First-principles data

Within PBE, Mg₃ZnO₄ (C2/m) (C2/m order with 42% unlike pairs) is found to have an average volume per atom of 9.7 Å3/atom.

LiTi₈O₁₃ (R3̄) was studied in GFN1-xTB (tight binding), where its average volume per atom equals 9.4 Å3/atom.

Within rVV10, Al4TeSeS2 (P3m1) is found to have an average volume per atom of 25.4 Å3/atom.

Mo₃SnS₈ (P6̄m2) was studied in GFN1-xTB (tight binding) (remark: doubtful: it relaxed to a cell whose proportions differ from the given one's by over 8%), where its bulk modulus equals 63 GPa.

Within PBE, rutile VO2 (P42/mnm) (spins alternating (110) planes) is found to have a net spin moment of 0.00 Bohr magnetons per atom.

Within vdW-DF-cx, strontium lanthanum gallate (I4mm) (+1.5% biaxial strain in the (110) plane) (remark: doubtful) is found to have a hole eff. mass (directional harmonic avg.) of 1.484 m₀.

Within PBE+D3(BJ), AlBNAs (P6̄m2) (-2% uniaxial strain along [11-20]) is found to have a strain-induced change in total energy of 7.018 meV atom⁻¹ and an applied uniaxial stress (σ > 0 for tension) of -7.394 GPa.

Within HSE06@PBE, KNaZn₂F₆ (Fm3̄m) is found to have a calculated VBM–CBM gap of 5.88 eV.

Within PET-OMat-S (machine-learned potential), chalcopyrite LiGaTe2 (I-42d) is found to have an average volume per atom of 30.8 Å3/atom.

Ba2ZrTiO6 (P4mm) was studied in LDA (remark: without LO-TO splitting), where its highest phonon wavenumber at q = 0 (without LO–TO splitting) equals 777 1/cm.

Within LDA, Sn₃SSe₅ (P3m1) (-2% biaxial strain in the (0001) plane) is found to have a calculated VBM–CBM gap of 0.28 eV. In experiments on unstrained Sn3SSe5 (alloy, P-3m1), the optical gap is 1.41 eV (300 K, piezoreflectance).

SnGeS₂ (P4/mmm) was studied in PBEsol (remark: without LO-TO splitting), where its highest phonon wavenumber at q = 0 (without LO–TO splitting) equals 170 1/cm.